DFT results

* PtCdF6 in R-3: r2SCAN static permittivity 5.1
* gallium(III) selenide (Ga2Se3) in Cc, keeping the Ga2S3 lattice: GLLB-SC computed band gap 2.14 eV [lab value: unstrained Ga2Se3 (β, Cc): band gap 1.98 eV (300 K, electrical)]
* Ga3Al5As4Bi4 in R3m: r²SCAN-L (remark: doubtful: it includes the strain energy of another functional's geometry) energy of formation -0.18 eV per atom
* NZr3 in R-3c: AM05 density of states within about 0.2 eV of the Fermi level 0.812 states/eV per atom
* FRb3Te in Pm-3m, (001) in-plane biaxial strain of +1%: r2SCAN (remark: without LO-TO splitting) top optical phonon 195 cm⁻¹
* Al4Ga4Se7Te in P3m1, uniaxially strained by +2% along [11-20], zero transverse strain: PET-MAD-S 1.6+D3(BJ) (machine-learned potential) energy relative to the unstrained cell 2.851 meV/atom, uniaxial stress, positive in tension 1.782 GPa
* AlAuMo in I4mm: HSE12s density of states within about 0.2 eV of the Fermi level 0.370 states/eV per atom, mean Fermi velocity 4.944 10⁵ m/s
* Al2InPSb2 in Imm2: HSE06 volume 27.8 Å³ per atom
* Cd2Hg2SeTe3 in R3m: PBEsol0+SOC computed band gap 0.49 eV
* Sr2Ca4TeSe5 in C2, +3.38% shear strain between [100] and [010]: HSE06 computed smallest direct gap 3.365 eV, energy relative to the unstrained cell 3.054 meV/atom, shear stress 1.006 GPa
* Cd3MgS2Te2 in R3m: optB86b-vdW (remark: doubtful: it includes the strain energy of another functional's geometry) energy of formation -0.64 eV per atom
* NbSc2Si2V in P-4m2: r2SCAN (remark: doubtful) net moment 0.20 μB per atom
* CoV2O6 in C2/m: PBEsol+DMFT largest lasting moment of a d shell in the paramagnet 2.749 μB, largest instantaneous moment of a d shell 2.807 μB
* Cl3Te in Cm: rVV10 volume 29.4 Å³ per atom
* Al2Ga2P3Sb in C2, 3 GPa: HSE06 lattice constant a 12.43 Å, lattice constant b 5.574 Å, lattice constant c 5.574 Å, density 3.925 g/cm³, mean distance to the nearest neighbour 2.377 Å, shortest distance from Sb to its first shell of neighbours 2.564 Å
* barium titanate (BaTiO3) in R-3: PBEsol mean electronic relative permittivity 4.956, long-wavelength refractive index (mean over directions) 2.226, birefringence (extraordinary less ordinary index) -0.149 [lab value: BaTiO3 (P4mm): size of the birefringence 0.097 (single crystal, at 450 nm); BaTiO3 (cubic): refractive index 2.42 (single crystal, above 130 C); BaTiO3 (tetragonal perovskite, P4mm): electronic permittivity 5.3 (single crystal, ellipsometry)]
* Cs2I6KLa in R3, keeping the KLaTl2I6 lattice: r2SCAN lowest optical phonon at the zone centre (negative if imaginary) 11.57 cm⁻¹, mean electronic relative permittivity 3.147, long-wavelength refractive index (mean over directions) 1.774, birefringence (extraordinary less ordinary index) -0.011
* Br4K2NaRb in P2/m, under biaxial strain of +3% in the (001) plane, other dimensions fixed: PBEsol static permittivity 10.5
* Br6MgMo in R-3: r2SCAN lowest optical phonon at the zone centre (negative if imaginary) 67.94 cm⁻¹
* Co4Mg3Si4 in I-43m: MACE-MPA-0 (machine-learned potential) volume 14.9 Å³ per atom
* BaCaLaNbO6 in I-4: r²SCAN+D3(BJ)-ATM highest zone-centre vibration of the computed cell 776.0 cm⁻¹
* Ag3FrRb2Sb2 in R-3m: PBEsol elastic Debye temperature 135.1 K
* AlGa2InSb4 in P-42m, (001) in-plane biaxial strain of +1%: SevenNet-l3i5 (machine-learned potential) lowest optical phonon at the zone centre (negative if imaginary) 46.67 cm⁻¹
* Ga2S2Te in I41md: HSE06 volume 26.2 Å³ per atom